Computed values

ScSeCl (space group Pmmn), lattice fixed to that of ScSCl
functional: HSE06+D3
calculated bandgap energy: 2.11 eV

Zn₃S₂Se (space group P6₃mc), at 2 GPa
functional: optB86b-vdW
mean atomic volume: 20.3 Å³/atom

In₄Al₂Sb₃As₃ (space group P4̄m2), (001) plane strained biaxially by +1.2%
functional: DFT-r2SCAN
energy at which optical absorption first reaches 10 per micrometre: 1.765 eV
power reflection coefficient at 589 nm: 37.38 %
589 nm refractive index: 3.909
193 nm refractive index: 0.919
extinction coefficient at 193 nm: 2.290

NbRh7 (space group Fm-3m)
functional: DFT (LDA)
mean density of states in a window of roughly ±0.2 eV centred on EF: 1.043 states/eV per atom

RaSnCl6 (space group R-3)
functional: revTPSS
mean atomic volume: 27.7 Å³/atom

VHg (space group P21/m), on the lattice of VAu
functional: DFT-PBEsol
total magnetic moment per atom: 0.04 Bohr magnetons per atom

HgPb₃Se₂Te₂ (space group Cmmm), (010) plane strained biaxially by -2.4%
functional: WC
calculated bandgap energy: 0.00 eV

AlBPSb (space group Pm)
functional: DFT-PBEsol
mean atomic volume: 19.0 Å³/atom

monoclinic benzene (C₆H₆), at 1.5 GPa
functional: HSE06+D3
remark: without LO-TO splitting
highest optical phonon frequency at Γ: 3230 cm⁻¹

CoAg₂Cu₂ (space group I4/mmm)
functional: DFT-PBEsol
K0: 151 GPa

cubic ZnS
functional: PBEsol+D3(BJ)
mean atomic volume: 18.7 Å³/atom
observed: volume = 19.84 Å³/atom (diffraction)

Ba₃Mg₄Zn₂Sb₆ (space group P31m), -0.8% axial strain in the [112̄0] direction
functional: DFT-PBEsol
mean atomic volume: 30.3 Å³/atom

C6H12N2O4 (space group P-1)
functional: MN15
calculated bandgap energy: 6.76 eV

CaTlO₆I (space group P312)
functional: DFT-HSE06
calculated bandgap energy: 3.36 eV

Pd5PbP (space group P4/mmm)
functional: DFT (LDA)
ΔHf: -0.45 eV/atom

NiO (space group I4/mmm), ferromagnetic alignment
functional: DFT (LDA)
total magnetic moment per atom: 0.00 Bohr magnetons per atom

Cs₄RbLiO₂Se (space group P4/mmm)
functional: DFT-HSE06
calculated bandgap energy: 1.89 eV

KBe₄As₃ (space group P4/mmm)
functional: BEEF-vdW
remark: without LO-TO splitting
highest optical phonon frequency at Γ: 548 cm⁻¹

Cr₄FeAl₅ (space group P4/mmm)
functional: MACE-MPA-0 (machine-learned potential)
remark: without LO-TO splitting
highest optical phonon frequency at Γ: 292 cm⁻¹

GeP (space group Cmc2₁), lattice fixed to that of SiP
functional: HSE06+D3(BJ)
calculated bandgap energy: 1.54 eV
observed: unstrained GeP (C2/m): band gap = 0.9 eV

Nb4Pb4BiSb3 (space group I4mm)
functional: PET-OMat-S (machine-learned potential)
polycrystalline shear modulus in the Voigt-Reuss-Hill approximation: 47.04 GPa
VRH Young's modulus: 119.9 GPa
elastic constant C11: 189.3 GPa
elastic constant C12: 27.02 GPa
elastic constant C13: 43.09 GPa
elastic constant C33: 193.1 GPa

In₃Ga₄P₆As (space group R3m), (0001) plane strained biaxially by +3%
functional: GFN1-xTB (tight binding)
strain energy: 16.87 meV/atom
average in-plane stress (σxx + σyy)/2 (tensile > 0): 3.627 GPa

Zr₃Cr₂C₂N₃ (space group I4mm)
functional: DFT (LDA)
calculated bandgap energy: 0.00 eV

rutile VO₂ (space group P4₂/mnm)
functional: WC
mean density of states in a window of roughly ±0.4 eV centred on EF: 0.529 states/eV per atom
spin polarization near the Fermi level: 84.52 %
maximum site-projected spin moment: 1.005 μ_B